Formula & Symmetry & Case & experiment & Functional & Remark & Result \\
\hline
In4AlP2Sb3 & No. 44 & (010) face, film thickness 4.4 Å & - & HSE06 & - & theoretical direct band gap 1.019 eV \\
K2NaCdF6 & No. 87 & (100) face, film thickness 9.0 Å & - & HSE06 & doubtful: it includes the strain energy of another functional's geometry & specific surface energy 0.33 J/m2 \\
K2SrSnCl6 & No. 146 & Na atom occupying a K lattice site (Na_K) (site 2 of 2), substitution level 1/6 & - & PBEsol & - & length of lattice vector a 7.514 Å; length of lattice vector c 19.00 Å; avg. dopant–NN distance (6 neighbors) 2.891 Å; per-atom volume change ΔV/V0 -2.140 % \\
Ta5Mo & No. 65 & (010) face, film thickness 20.8 Å & - & PBEsol & - & density of states within about 0.2 eV of the Fermi energy 1.149 states/eV per atom \\
NbTi2Si2C5 & P3m1 & Ga substituting for Si (site 1 of 2), 1 in 8 & - & r2SCAN & - & density of states within about 0.4 eV of the Fermi energy 0.278 states/eV per atom \\
Ta3B4 & No. 71 & Se atom occupying a B lattice site (Se_B) (9-fold site), substitution level 1/20 & - & r2SCAN & - & density of states within about 0.4 eV of the Fermi energy 0.298 states/eV per atom \\
ordered Cd0.5Zn0.5Se & No. 31 & - & - & r2SCAN & - & bulk modulus B0 58 GPa \\
CaAgP & No. 189 & - & volume 19.93 Å³/atom (diffraction) & MACE-MPA-0+D3(BJ) (machine-learned potential) & - & atomic volume 19.3 A^3/atom \\
BaAgSbSe3 & P21/m & - & - & optPBE-vdW & - & theoretical bandgap 0.76 eV \\
Hf3Ge2 & No. 127 & - & - & optB88-vdW & doubtful: it includes the strain energy of another functional's geometry & ΔHf -0.65 eV/atom \\
LaYAu4 & - & (101)-cut slab, approximately 10 Å thick, with Pd on the outermost Au sites & - & HSE06 & - & density of states within about 0.2 eV of the Fermi energy 0.412 states/eV per atom \\
V2Ru3Ge2 & No. 160 & - & - & PET-OMAD-S (machine-learned potential) & without LO-TO splitting & maximum zone-center phonon frequency (no LO-TO splitting) 286 cm⁻¹ \\
FrRbMnF6 & No. 216 & (110) face, film thickness 6.3 Å & - & PBEsol & - & electron affinity χ 4.03 eV \\
orthorhombic LaGaO3 & - & Sr atom occupying a La lattice site (Sr_La), substitution level 1/8 & undoped LaGaO3 (orthorhombic perovskite, Pnma): band gap 4.4 eV & HSE06 & doubtful: the k-mesh, or the interpolation on it, may be too coarse & theoretical largest gap near EF 5.045 eV \\
WAl & No. 227 & (110) face, film thickness 8.8 Å & - & HSE06 & - & work function Φ 4.82 eV \\
Y2Cu2O5 & No. 12 & (010) face, film thickness 7.8 Å & - & r²SCAN+rVV10+SOC & - & specific surface energy 1.45 J/m2 \\
ScNi2Al2 & No. 129 & (100) face, film thickness 7.6 Å & - & HSE06 & - & density of states within about 0.2 eV of the Fermi energy 0.354 states/eV per atom \\
YScSb2 & No. 164 & (11-20) face, film thickness 12.6 Å & - & HSE06 & - & density of states within about 0.2 eV of the Fermi energy 0.092 states/eV per atom \\
FeCo3Ni2 & No. 2 & - & - & PBEsol & - & ΔHf 0.00 eV/atom \\
SrCaRh2Ge2 & No. 99 & Cd atom occupying a Ca lattice site (Cd_Ca), substitution level 1/4 & - & MS0 & doubtful: it includes the strain energy of another functional's geometry & ΔE_sub 0.97 eV \\
WSi4C5 & No. 156 & - & - & HSE06 & - & density of states within about 0.4 eV of the Fermi energy 0.136 states/eV per atom \\
AuAlS2 & P2/c & (010) surface, 14.1 Å film & - & LDA & - & ionization energy 5.55 eV \\
In3Ga3N4As2 & No. 8 & neutral In vacancy defect (Vac_In) (next to 3 N), cell size N_atoms = 36 & - & LDA & - & density of states within about 0.4 eV of the Fermi energy 0.116 states/eV per atom \\
orthorhombic PtSi & - & Cu atom occupying a Pt lattice site (Cu_Pt), with 6.25% copper & - & PBEsol & - & density of states within about 0.4 eV of the Fermi energy 0.256 states/eV per atom \\
AgAsO3 & No. 148 & (11-20) face, film thickness 9.8 Å & - & r2SCAN & - & ionization energy 6.48 eV \\
L12 Ni3Ge & - & In atom occupying a Ge lattice site (In_Ge), substitution level 1/8 & - & PET-MAD-S 1.6 (machine-learned potential) & - & ΔE_sub 0.93 eV \\
Ba2PdZn3Ga4 & No. 115 & neutral Ga vacancy defect (Vac_Ga) (site 2 of 3), 30 atoms per supercell, pure elements as reference & - & r2SCAN & - & defect formation energy 0.94 eV \\
CuSiO3 & No. 51 & Al atom occupying a Si lattice site (Al_Si), with 8.33% aluminum & - & r²SCAN+rVV10 & not the ground state & total magnetization of the cell 11 μB; largest local magnetic moment (spin contribution) 0.712 μB \\
Au3CuIn & No. 14 & (001) face, film thickness 12.5 Å & - & PBEsol & doubtful & density of states within about 0.2 eV of the Fermi energy 0.295 states/eV per atom \\
WReS3Se & No. 8 & two-dimensional structure, thickness of 3 layers & - & r²SCAN+D3(BJ) & - & density of states within about 0.2 eV of the Fermi energy 0.458 states/eV per atom \\
ordered Ba0.5Ca0.5Au & No. 123 & - & - & PBEsol & - & theoretical bandgap 0.00 eV \\
InTe-I & - & Sb atom occupying an In lattice site (Sb_In) (4-fold site), substitution level 1/16 & - & r2SCAN & doubtful: two programs disagree under PBEsol & length of lattice vector a 8.587 Å; length of lattice vector c 7.268 Å; per-atom volume change ΔV/V0 0.329 % \\